Formula	Space group	System	Functional	Remark	Result	observed
HfTiAg10	I4/mmm, #139	+1% [001] uniaxial strain	MACE-MPA-0 (machine-learned potential)	-	average volume per atom 18.2 Å^3/atom	-
InAl4As4Sb	R3m, #160	ε_biax = +1% in the (0001) plane	r²SCAN	-	average volume per atom 25.6 Å^3/atom	-
Hg2Cd3Te5	R3m	+2% biaxial strain in the (11-20) plane, other dimensions held	PET-OMAD-S (machine-learned potential)	-	strain energy per atom 7.436 meV per atom; direction-averaged in-plane stress σip (positive for tension) 1.669 GPa	-
GeIBr2	C2/m	at 1 GPa	LDA	-	orientationally averaged effective hole mass (harmonic average) 2.052 m₀	-
LuAu3As2	C2/m, #12	-	r²SCAN	-	calculated electronic band gap 0.00 eV	-
NaCdF3	R3c, #161	-2% [11-20] uniaxial strain	r²SCAN	-	calculated electronic band gap 4.20 eV	-
TlNbOBr4	C2, #5	ε_biax = +1.6% in the (010) plane	r²SCAN+rVV10	-	orientationally averaged effective hole mass (harmonic average) 0.599 m₀; strain energy per atom 1.436 meV per atom; direction-averaged in-plane stress σip (positive for tension) 0.593 GPa	-
Ba2CuInO3S	P4/nmm, #129	strained +1.5% in shear between [110] and [001]	r²SCAN	-	nearest-neighbor distance averaged over all atoms 2.325 Å; minimum first-shell coordination distance d_min of O 2.107 Å; longest center-to-vertex distance in the O coordination polyhedron 2.123 Å	-
CoPt4Ni3	I4/mmm, #139	external pressure of 1.5 GPa	TPSS	-	average volume per atom 13.1 Å^3/atom	-
Hg4Zn4SeSTe6	P1	+3.6% biaxial strain in the (001) plane	r²SCAN	-	average volume per atom 31.2 Å^3/atom	-
La2LuScO6	P-6m2, #187	-	HSE06	-	density ρ 5.111 g/cm^3; nearest-neighbor distance averaged over all atoms 2.252 Å; cell length a 6.034 Å; unit-cell edge length c 6.118 Å; ⟨d⟩ from the Lu site to its 6 NNs 2.248 Å	-
SrCuSeF	P4/nmm, #129	ε_biax = -1.5% in the (001) plane	MS2	-	calculated direct gap Eg,dir 1.594 eV	SrCuSeF (P4/nmm): band gap = 2.8 eV (film, UV-vis-NIR optical transmission)
HfSSe	C2/m, #12	-	r²SCAN+D3(BJ)	-	me* 0.56 m₀	-
SnSb2Te4	R-3m	-	r²SCAN+rVV10	-	average volume per atom 32.7 Å^3/atom	volume = 31.94 Å³/atom (diffraction)
Fe5RhPt2	P3m1, #156	-	PBEsol	-	density ρ 12.40 g/cm^3; nearest-neighbor distance averaged over all atoms 2.569 Å; cell length a 2.646 Å; unit-cell edge length c 17.05 Å; ⟨d⟩ from the Fe site to its 12 NNs 2.607 Å	-
InSbSe2	P4/mmm	-	MACE-MPA-0 (machine-learned potential)	doubtful: the cell is unstable against strain in DFT	stiffness matrix element C44 5.60 GPa; Hill-averaged Poisson ratio 0.353; longitudinal sound velocity vl (polycrystalline) 3.080 km s⁻¹; polycrystalline shear wave velocity 1.467 km s⁻¹; Debye temperature ΘD from the average sound velocity 165.1 K	-
ZrLiGe	I4/mmm, #139	-	PBEsol	-	density of states N(E) averaged over approximately EF ± 0.2 eV 0.391 states/eV per atom	-
chalcopyrite CuAlS2	I-42d, #122	ε_biax = +1% in the (110) plane	r²SCAN	-	calculated direct gap Eg,dir 2.259 eV	unstrained CuAlS2 (chalcopyrite, I-42d): band gap = 3.49 eV
CO2	Pnma, #62	-	r²SCAN+rVV10	-	me* 0.74 m₀	-
C7H10Se5	P1, #1	-	LDA	-	orientationally averaged effective hole mass (harmonic average) 1.961 m₀	-
LuGa2Al2	I4/mmm, #139	ε_biax = +2% in the (001) plane	CHGNet 0.3.0 (machine-learned potential)	-	strain energy per atom 2.592 meV per atom; direction-averaged in-plane stress σip (positive for tension) 1.137 GPa	-
Al2SSe2	Cc	-0.5% uniaxial strain along [001]	DD-RSH-CAM	-	calculated direct gap Eg,dir 4.199 eV	-
SrTl2MoWO8	R3m	-	mBJ	-	orientationally averaged effective hole mass (harmonic average) 1.488 m₀	-
β-Al2TiO5	Cmcm, #63	-	r²SCAN	-	formation enthalpy -3.30 eV atom⁻¹	formation enthalpy = -2625.5 kJ/mol (298 K)
MgInAlSe4	I-4, #82	-	SevenNet-0 (machine-learned potential)	without LO-TO splitting	top zone-centre optical mode 328 cm⁻¹	-
SrIrIn2	Cmcm, #63	-	r²SCAN	-	calculated electronic band gap 0.00 eV	-
MgHgS2	Pmc21, #26	-	HSE06	-	calculated electronic band gap 2.22 eV	-
Mg2PbHg2Te5	R3m, #160	-	r²SCAN	-	formation enthalpy -0.54 eV atom⁻¹	-
Cs2AgAuCl6	I4/mmm, #139	+2.4% [001] uniaxial strain	PBEsol	doubtful	ε(0) 13.6	-
Ga4BN4As	R3m, #160	external pressure of 1 GPa	LDA	-	density of states N(E) averaged over approximately EF ± 0.2 eV 0.120 states/eV per atom	-
Nb2TiTa2C5	R3m, #160	external pressure of 8 GPa	r²SCAN	-	cell length a 3.123 Å; unit-cell edge length c 38.16 Å; density ρ 10.13 g/cm^3; nearest-neighbor distance averaged over all atoms 2.198 Å; minimum first-shell coordination distance d_min of C 2.168 Å; longest center-to-vertex distance in the C coordination polyhedron 2.230 Å	-
Cd3Zn3Se5Te	P3m1, #156	ε_biax = +1.6% in the (0001) plane	PBEsol	-	me* 0.06 m₀	-